CaTiF6 (Fm-3m): calculated and measured properties

Bulk modulus
- calculated, DFT-PBE: 56 GPa
- calculated, DFT-PBEsol: 63.16 GPa
- calculated, AFQMC on the volume (with the RPA's size correction): 61 GPa
- calculated, DFT-r2SCAN: 63.9 GPa
- lab: 29 GPa (powder, 295 K, high-pressure X-ray diffraction)